{"formula": "Mn2Ta2CSi2", "sg": "I4/mmm", "xc": "r2SCAN", "theoretical band gap [eV]": 0.00}
{"formula": "Lu3CuGeS7", "sg": "P6_3", "case": "5 GPa", "xc": "HSE06", "theoretical band gap [eV]": 2.82}
{"formula": "Cu2ZnSnSe2Te2", "sg": "C2", "xc": "PET-MAD-S 1.6 (machine-learned potential)", "incompressibility [GPa]": 54}
{"formula": "PbNbF6", "sg": "Fm-3m", "xc": "PBEsol", "E_f [eV per atom]": -2.71}
{"formula": "LaInGeN2O2", "sg": "P3m1", "xc": "rSCAN", "remark": "doubtful: it includes the strain energy of another functional's geometry", "E_f [eV per atom]": -1.06}
{"formula": "C14H14N4O4", "sg": "P-1", "xc": "r2SCAN+rVV10", "remark": "doubtful", "effective mass of electrons [m0]": 3.46}
{"formula": "orthorhombic SrMoO3", "case": "strained +6.75% in shear between [100] and [001]", "xc": "PBEsol", "theoretical band gap [eV]": 0.00}
{"formula": "rhombohedral graphite (C)", "sg": "R-3m", "case": "+2% uniaxial strain along [0001]", "xc": "rev-vdW-DF2", "mean atomic volume [Å^3/atom]": 8.9, "observed": "unstrained C (R-3m): volume 8.74 Å³/atom (diffraction)"}
{"formula": "AgSi2As3", "sg": "Cc", "xc": "HSE06", "theoretical direct gap Eg,dir [eV]": 0.561}
{"formula": "C20H19NO4", "sg": "P-1", "xc": "HSE06+D3(BJ)", "theoretical direct gap Eg,dir [eV]": 2.684}
{"formula": "Mg2Pd6B", "sg": "Fm-3m", "case": "+1.5% uniaxial strain parallel to [110]", "xc": "SevenNet-l3i5 (machine-learned potential)", "strain-induced change in total energy [meV atom⁻¹]": 0.905, "uniaxial tensile stress (negative in compression) [GPa]": 1.269}
{"formula": "KCd2BO3F2", "sg": "R32", "xc": "PBEsol", "lowest optical phonon frequency at Γ (imaginary shown as negative) [cm-1]": -80.06, "mean clamped-ion dielectric constant": 2.386, "direction-averaged n(0)": 1.545, "optical anisotropy Δn (ne − no)": -0.108}
{"formula": "B2 IrAl", "xc": "MACE-MPA-0 (machine-learned potential)", "remark": "without LO-TO splitting", "highest phonon wavenumber at q = 0 (without LO–TO splitting) [cm-1]": 256}
{"formula": "Sn3Pb4SeTe6", "sg": "C2/m", "xc": "LMBJ", "theoretical band gap [eV]": 0.56}
{"formula": "Ba2PtCu", "sg": "R3m", "case": "-2.25% biaxial strain in the (0001) plane", "xc": "HSE06", "DOS within ~0.2 eV of EF [states/eV per atom]": 0.794, "mean magnitude of the group velocity on the Fermi surface [10⁵ m/s]": 3.666, "strain-induced change in total energy [meV atom⁻¹]": 9.516, "mean biaxial stress (tension positive) [GPa]": -1.790}
{"formula": "LaScAl2O6", "sg": "P-3m1", "case": "+1.5% uniaxial strain parallel to [11-20]", "xc": "QSGW", "theoretical band gap [eV]": 6.59}